First-principles data

TaNbN (space group P-3m1, #164)
functional: OFR2
remark: doubtful: it includes the strain energy of another functional's geometry
ΔHf: -0.96 eV per atom

MgCdTe2 (space group R3m, #160)
functional: r²SCAN
ΔHf: -0.81 eV per atom

TiPtAuCu (space group I-4m2, #119)
functional: PET-MAD-S 1.6 (machine-learned potential)
ΔHf: -0.52 eV per atom

Cu2SnS3 (space group Cmc21)
functional: GGA-PBEsol
ΔHf: -0.36 eV per atom
experimental value: Cu2SnS3 (Cc): formation enthalpy -264 kJ/mol (from its formation enthalpy from sulphides)

CoPd2Ni5 (space group R3m, #160)
functional: MACE-MPA-0 (machine-learned potential)
ΔHf: 0.08 eV per atom

Ba2MgF6 (space group P-3m1, #164)
functional: r2SCAN+SOC
remark: doubtful: it includes the strain energy of another functional's geometry
ΔHf: -4.07 eV per atom

Y2Ag2S2TeSe (space group P1, #1)
functional: LDA
remark: doubtful: it includes the strain energy of another functional's geometry
ΔHf: -1.23 eV per atom

MgHg2SSe2 (space group Cmc21, #36)
functional: HSE06
ΔHf: -0.69 eV per atom

Ta2Pt (space group I4/mmm, #139)
functional: vdW-DF-C09
remark: doubtful: it includes the strain energy of another functional's geometry
ΔHf: -0.43 eV per atom

vacancy-ordered double perovskite K2TiCl6 (space group Fm-3m)
functional: GGA-PBEsol
ΔHf: -1.86 eV per atom
experimental value: formation enthalpy -1747 kJ/mol

SrCa3Zr4O12 (space group P-42m)
functional: TM
ΔHf: -3.36 eV per atom

IrAuSn4 (space group P4/mmm)
functional: r2SCAN+SOC
remark: doubtful: it includes the strain energy of another functional's geometry
ΔHf: -0.17 eV per atom

CsRbHgTe (space group P4222)
functional: r2SCAN+D3(BJ)
remark: doubtful: it includes the strain energy of another functional's geometry
ΔHf: -0.92 eV per atom

CsInVCl6 (space group P312, #149)
functional: GGA-PBEsol
remark: not the ground state
ΔHf: -1.43 eV per atom

K2Cu2SiC3 (space group I4mm, #107)
functional: HSE06
ΔHf: 0.48 eV per atom

CaScB4 (space group P6/mmm, #191)
functional: GGA-PBEsol
ΔHf: -0.54 eV per atom